First-principles data

Crystal; Space group; Case; Theory; Calculated lowest direct bandgap [eV]; measured
zinc-blende ZnS; F-43m, cubic; -; DFT-HSE06; 3.242; band gap 3.7 eV (zinc blende)
Zn2NCl; P3m1, trigonal; +2% biaxial strain in the (0001) plane, other dimensions held; rSCAN; 0.314; unstrained Zn2NCl (Pna21): band gap 3.21 eV